Calculated properties

Task: estimate the optB86b-vdW result for nitryl chloride in P-421m, No. 113.
Answer: density 1.78 g/cm³

Q: What does r2SCAN give for lithium perrhenate in P-421m, No. 113?
A: The energy of formation is -1.91 eV per atom.
As measured, LiReO4 (phase not stated) has a formation enthalpy of -1.8317 eV/atom (298.15 K).

Task: estimate the r2SCAN result for La3Pt4 in R-3, No. 148.
Answer: volume 23.3 Å³ per atom

Q: What does r2SCAN give for lithium thiophosphate in Cm, No. 8?
A: The density is 1.88 g/cm³ and the cohesive energy is 3.55 eV/atom.

Q: What does r2SCAN give for NaMnSb in P4/nmm?
A: The theoretical least direct gap is 1.27 eV.

Q: What does r2SCAN give for potassium bromide in P63/mmc, No. 194 (spin-restricted)?
A: The volume is 44.9 Å³ per atom.
In the lab, KBr (Fm-3m) shows a volume of 35.94 Å³/atom (diffraction).

Task: estimate the G0W0 from r2SCAN result for antifluorite potassium oxide in Fm-3m, No. 225.
Answer: theoretical excess of the least direct gap over the band gap by G0W0, before the exciton 0.46 eV

Task: estimate the r2SCAN result for O2RbY in R-3m, No. 166.
Answer: net moment 0.00 μB per atom

Q: What does r2SCAN give for K2Ga2As2O7 in Imm2?
A: The density-of-states mass of the electrons is 2.71 mₑ, the electron mass in the lightest direction is 0.95 mₑ, the electron mass in the heaviest direction is 6.48 mₑ, the electrons' distance to the next band at their edge is 0.94 eV, the density-of-states mass of the holes is 7.27 mₑ and the hole mass in the lightest direction is 0.84 mₑ.

Q: What does a learned potential, quasi-harmonic to first order, on a structure that the potential relaxed and DFT didn't give for B5Ba3O15Tb3 in P63mc, No. 186?
A: The mean linear thermal expansion at 300 K by a learned potential is 9.8 10⁻⁶/K, the mean linear thermal expansion from 300 to 1000 K by a learned potential is 10.9 10⁻⁶/K, the mean Grüneisen parameter at 300 K by a learned potential is 1.50, the thermal pressure coefficient at 300 K by a learned potential is 3.31 MPa/K, the thermal expansion along a at 300 K by a learned potential is 6.0 10⁻⁶/K and the thermal expansion along b at 300 K by a learned potential is 6.0 10⁻⁶/K.

Task: estimate the PBEsol, harmonic result for LiMgPtSi in F-43m, No. 216 (element: Pt).
Answer: lowest optical phonon at Γ (negative if imaginary) by PBEsol 155 cm⁻¹, highest phonon at Γ without the LO shift by PBEsol 401 cm⁻¹, lowest phonon among the waves that double the cell (negative if imaginary) by PBEsol 56 cm⁻¹, most imaginary phonon (negative, or 0 if there is none) by PBEsol 0 cm⁻¹, top of the phonon spectrum by PBEsol 433 cm⁻¹ and mean phonon frequency by PBEsol 241 cm⁻¹

Q: What does r2SCAN give for LiAg in Pnma?
A: The energy of formation is -0.17 eV per atom.